| Formula | Symmetry | Case | Theory | Remark | Result | experiment |
|---|---|---|---|---|---|---|
| MoNbSe4 | P-6m2 | - | rev-vdW-DF2 | - | DOS near E_F (about ±0.4 eV) 0.402 states/eV per atom | - |
| hafnium ditelluride | P-3m1 | - | PET-OMAD-S (machine-learned potential) | doubtful: it includes the strain energy of another functional's geometry | heat of formation -0.8 eV/atom | - |
| lithium metagermanate | Cmc2_1 | - | DFT-PBEsol | doubtful: it includes the strain energy of another functional's geometry | heat of formation -2.0 eV/atom | - |
| BiLi | P4/mmm | - | AM05 | - | mean atomic volume 24 Å3/atom | - |
| rhombohedral boron nitride | - | 2D form, 5 layers | HSE06@PBE | - | calculated direct gap E_g,dir 5.526 eV | BN (hexagonal layered, P63/mmc): smallest direct gap = 6.36 eV (film, 300 K, photocurrent excitation spectroscopy) |
| S8Sn3Ti | R-3m | neutral V_{S} (next to 3 Sn), 24-atom cell, from the pure elements | PET-OMat-S (machine-learned potential) | - | defect formation enthalpy ΔH_f 0.9 eV | - |
| FLi2 | P-3m1 | O_{F}, 1 in 9 | SevenNet-0 (machine-learned potential) | - | substitutional energy -0.1 eV | - |
| AsCd2Cl | R3m | (11-20) face, 8.8 Å film | PBE+D3(BJ) | - | E_vac − E_CBM 4.2 eV | - |
| cubic perovskite potassium zinc fluoride | - | - | r²SCAN+D3(BJ) | - | mean atomic volume 13 Å3/atom | volume = 13.29 Å³/atom (diffraction) |
| Ge2SiP3 | Cm | sheet, 1 layer | DFT (LDA) | doubtful: it includes the strain energy of another functional's geometry | heat of formation 0.0 eV/atom | - |
| ordered W0.5Mo0.5Se2 | C2/m | 2D form, 1 layer | r²SCAN+rVV10 | - | calculated band gap 1.6 eV | W0.5Mo0.5Se2 (monolayer, P63/mmc): optical gap = 1.65 eV (monolayer, 12 K, photoluminescence) |
| ordered Hf0.25Zr0.75Si | Pm | - | DFT (LDA) | - | unit-cell edge length a 6.880 Å; unit-cell parameter b 3.751 Å; c lattice constant 10.46 Å; ρ 6.943 g/cm^3; avg. NN distance r_NN 2.571 Å; ∠(a, c) of the conventional cell 90.00 deg | - |